## AlGa6As7 (space group R3, no. 146)
GAM results
theoretical largest spacing between adjacent energy levels near the Fermi level: 0.878 eV
theoretical ε(lowest unoccupied) − ε(highest occupied): 0.878 eV

## Ca3SiO (space group Imma, no. 74)
r²SCAN+rVV10 results
theoretical largest spacing between adjacent energy levels near the Fermi level: 0.252 eV
theoretical ε(lowest unoccupied) − ε(highest occupied): 0.252 eV
measured: band gap = 0.87 eV (powder, diffuse reflectance)

## ordered W0.25Mo0.75Se1.5Te0.5 (space group Cm, no. 8)
HSE results
theoretical largest spacing between adjacent energy levels near the Fermi level: 1.084 eV
theoretical ε(lowest unoccupied) − ε(highest occupied): 1.084 eV

## Zn2HgCd3Te6 (space group Pm, no. 6), Te-site Cl (Cl_Te) (next to 1 Cd and 3 Zn), substituted fraction x = 1/12
GGA-PBEsol results
theoretical largest spacing between adjacent energy levels near the Fermi level: 0.264 eV
theoretical ε(lowest unoccupied) − ε(highest occupied): 0.000 eV